First-principles data

crystal	space group	theory	theoretical band gap [eV]	observed
K2Mo2O7	P-1	r2SCANh	4.7	-
copper thiocyanate	Pbca	OFR2	2.4	CuSCN (beta, hexagonal (rhombohedral), R3m): band gap = 3.6 eV (powder, UV-visible absorption)